Computed values

Within GGA-PBEsol, a neutral tellurium vacancy defect (site 3 of 4) in ordered Mg0.25Cd0.75Se0.5Te0.5 [P3m1] (48 atoms/cell) is found to have a theoretical max. energy gap near EF of 0.290 eV and a theoretical energy gap between occupied and unoccupied states of 0.290 eV.
Ca4Bi6O13 [Pm] was studied in vdW-DF3-opt1, where its theoretical max. energy gap near EF equals 1.783 eV and its theoretical energy gap between occupied and unoccupied states equals 1.783 eV. In experiments on Ca4Bi6O13 (Amm2), the band gap is 2.82 eV (powder, diffuse reflectance).
Within HISS, a cadmium substitutional on calcium in CaSc2O4 [Cmcm] (1 of 6 replaced) is found to have a theoretical max. energy gap near EF of 5.441 eV and a theoretical energy gap between occupied and unoccupied states of 5.441 eV.
Within GGA-PBEsol, a sulfur substitutional on tellurium in zinc-blende CdTe (1 of 16 replaced) is found to have a theoretical max. energy gap near EF of 0.635 eV and a theoretical energy gap between occupied and unoccupied states of 0.635 eV. As measured, undoped CdTe (F-43m) has a band gap of 1.44 eV.
Within GGA-PBEsol, a neutral sulfur-on-tellurium antisite (site 1 of 2) in ordered LiInS0.5Te1.5 [C2] (32 atoms/cell) is found to have a theoretical max. energy gap near EF of 1.372 eV and a theoretical energy gap between occupied and unoccupied states of 1.372 eV.
Within GGA-PBEsol, a neutral As-on-Al antisite (site 2 of 5) in Ga2Al5P5As2 [Cm] (28-atom cell) is found to have a theoretical max. energy gap near EF of 0.308 eV and a theoretical energy gap between occupied and unoccupied states of 0.167 eV.
Within optB88-vdW, GaAlS3 [R32] is found to have a theoretical max. energy gap near EF of 1.354 eV and a theoretical energy gap between occupied and unoccupied states of 1.354 eV.
Hg substituting for Cd in Mg3CdO4 [Cmmm] (1 in 4) was studied in HSE, where its theoretical max. energy gap near EF equals 3.238 eV and its theoretical energy gap between occupied and unoccupied states equals 3.238 eV.
reidite (ZrSiO4) was studied in HSE, where its theoretical max. energy gap near EF equals 6.037 eV and its theoretical energy gap between occupied and unoccupied states equals 6.037 eV. In the lab, ZrSiO4 (I41/amd) shows a band gap of 7.1 eV (estimate from synchrotron-excited luminescence spectra).
Li4CaSb2 [R-3m] was studied in GGA-PBEsol, where its theoretical max. energy gap near EF equals 0.633 eV and its theoretical energy gap between occupied and unoccupied states equals 0.633 eV.
Within PBE0, a manganese substitutional on zinc in ordered Cd0.75Zn0.25S0.75Se0.25 [Amm2] (1 of 4 replaced) is found to have a theoretical max. energy gap near EF of 2.495 eV, a theoretical energy gap between occupied and unoccupied states of 2.495 eV, a cell spin magnetic moment of 5 μ_B and a maximum spin magnetic moment on a single atom of 4.509 μ_B.
HfZrS4 [C2/c] was studied in r²SCAN+D3(BJ)-ATM, where its theoretical max. energy gap near EF equals 1.237 eV and its theoretical energy gap between occupied and unoccupied states equals 1.237 eV.
An oxygen substitutional on nitrogen (site 3 of 3) in B3N2P [C222] (1 of 8 replaced) was studied in r²SCAN+D4, where its theoretical max. energy gap near EF equals 1.111 eV and its theoretical energy gap between occupied and unoccupied states equals 1.111 eV.
A boron substitutional on silicon (site 2 of 3) in TiSi3O8 [P3] (1 of 9 replaced) was studied in HSE, where its theoretical max. energy gap near EF equals 4.809 eV, its theoretical energy gap between occupied and unoccupied states equals 0.788 eV, its cell spin magnetic moment equals 1 μ_B and its maximum spin magnetic moment on a single atom equals 0.272 μ_B.
A germanium substitutional on gallium (site 2 of 2) in ordered Ga0.5Al0.5Sb [R3m] (1 of 8 replaced) was studied in HSE, where its theoretical max. energy gap near EF equals 0.246 eV and its theoretical energy gap between occupied and unoccupied states equals 0.000 eV.
Within HSE, Ga2Al2PAs3 [Pmm2] is found to have a theoretical max. energy gap near EF of 1.956 eV and a theoretical energy gap between occupied and unoccupied states of 1.956 eV.